DFT results

tetragonal Zr6GeSi [P-4], (3 1 0) facet by r2SCAN → work function 3.57 eV
orthorhombic Zr5ZnSb2 [Pnma] by r2SCAN+rVV10 → formation energy per atom -0.65 eV/atom
tetragonal CsB4H [I4/mmm] by r2SCAN+rVV10 → bulk modulus 56 GPa
AcInO3 [P63cm] by HSE06 → calculated bandgap 3.37 eV
FrTh2As3 [P-6m2] by r2SCAN+rVV10 → mass density 7.56 g cm⁻³, energy relative to competing phases 75 meV per atom
hexagonal digallium trisulfide (Ga2S3) [P63cm] by r2SCAN → formation energy per atom -0.80 eV/atom; vs experiment: Ga2S3 (Cc): formation enthalpy -516 kJ/mol (298 K, thermochemical tables)
Zr4O11H6 [C2] by HSE06 → calculated minimum direct energy gap 5.40 eV
rhombohedral GeSiP2 [R3m] by r2SCAN → net spin moment 0.00 Bohr magnetons per atom
trigonal Cs5NiAs2 [P-3m1] by r2SCAN → shear elastic modulus 4 GPa, E-modulus 11 GPa
rhombohedral ZrFe3 [R-3m], (10-14) facet by r2SCAN → surface energy γ 2.50 J/m2
Lu3As5O12 [P1] by HSE06 → net spin moment 0.00 Bohr magnetons per atom
Ag8Mn7TeF48 [P1] by r2SCAN+U (remark: the magnetic order is undecided) → maximum local magnetic moment 2.54 μ_B, saturation magnetic polarisation J_s 0.21 T, absolute DOS spin polarization at E_F 100 %, magnetic energy difference ΔE = E_other − E_FM (lowest-energy other order) -10 meV per magnetic atom